Experiment gives Ge0.25Si0.75 (diamond-type random alloy, Fd-3m) a highest zone-centre phonon of 502 cm⁻¹ (film, 300 K, Raman scattering). When ordered Ge0.25Si0.75 in P2/m, monoclinic is calculated with r²SCAN (remark: without LO-TO splitting), the top optical phonon is 504 cm⁻¹. When CaPd2As2 in I4/mmm, tetragonal ((001) in-plane biaxial strain of +3%) is calculated with r²SCAN (remark: without LO-TO splitting), the top optical phonon is 226 cm⁻¹. When KLi2BN2 in I4/mmm (+1.5% biaxial strain in the (110) plane) is calculated with LDA (remark: without LO-TO splitting), the top optical phonon is 1700 cm⁻¹. When LiHgP in F-43m, cubic ((111) in-plane biaxial strain of +1%) is calculated with PBE+D3(BJ) (remark: doubtful: the k-mesh, or the interpolation on it, may be too coarse; without LO-TO splitting), the top optical phonon is 268 cm⁻¹. We ran PBEsol on CsCl-type FeAl (uniaxial [001] strain of +2%, laterally clamped) (remark: without LO-TO splitting) and found that its top optical phonon is 350 cm⁻¹. We ran PBEsol on Cs3BrI2 in I4/mmm, tetragonal ((001) in-plane biaxial strain of -0.75%) (remark: without LO-TO splitting) and found that its top optical phonon is 75 cm⁻¹. We ran r²SCAN on δ-TiCu (under uniaxial strain of +3.6% in the [100] direction) (remark: without LO-TO splitting) and found that its top optical phonon is 239 cm⁻¹. We ran PET-MAD-S 1.6+D3(BJ) (machine-learned potential) on LiSbS2 in P-3m1 (remark: without LO-TO splitting) and found that its top optical phonon is 339 cm⁻¹.